1. TaNaS3 (Cmcm, #63): r2SCAN ρ 5.12 g cm⁻³, formation energy ΔE_cp relative to the most competing phases 76 meV per atom, E_coh per atom 4.73 eV/atom
2. η-Zn2Mg: r2SCAN atomic volume 16.0 Å3/atom; vs measured: volume = 16.23 Å³/atom (diffraction)
3. elpasolite AlKCs2F6: r2SCAN+rVV10 atomic volume 17.0 Å3/atom
4. RhRuP2 (P2_1/m, #11), pair: Rh Ru: PET-MAD, in a cluster expansion on structures that the potential relaxed and DFT didn't proportion of antisites at 1000 K predicted by a cluster expansion of machine learning interatomic potential energies 50 %, cluster-expansion ordering energy based on a machine-learned interatomic potential -3 meV per atom
5. RhNaCs2Cl6 (Fm-3m, #225): r2SCAN+rVV10 net magnetic moment μ 0.00 μ_B/atom
6. Bi2YK3 (P6_3mc, #186): HSE06 calculated band gap 0.79 eV
7. KCaCl3 (potassium calcium trichloride) (Pm-3m, #221): HSE06 calculated band gap 6.14 eV
8. half-Heusler PdTiSb: r2SCAN width of the photon-energy interval showing hyperbolic behaviour 0.12 eV, chroma √(a*² + b*²) 3, CIE L* 73, a* value 0.00, CIE 1976 colour parameter b* -3, smallest eigenvalue of the plasma frequency tensor 1.13 eV
9. AuBi2GeSe5 (P2/m, #10): r2SCAN+rVV10 enthalpy of formation -0.26 eV/atom
10. TiHoNaO4 (P-42_1m, #113), temperature: 300: Boltzmann equation in r2SCAN κ_l,avg at T = 300 K (r²SCAN) 2.45 W/m·K, worst-direction phonon thermal conductivity k_ph at 300 K (Boltzmann transport, r2SCAN) 1.21 W/m·K, anisotropy factor κ_lat(max)/κ_lat(min) at T = 300 K from the BTE with the r2SCAN meta-GGA 2.53, r2SCAN average phonon linewidth-to-frequency ratio at 300 K 5.4 %, relative coherence contribution to the lattice thermal conductivity at 300 K (BTE, r2SCAN) 28 %
11. Ta2CdBi2O9 (I4/mmm, #139): r2SCAN, averaged at 300 K avg. m_h* 2.73 m0
12. K2NaScF6 (I4/m): r2SCAN net magnetic moment μ 0.00 μ_B/atom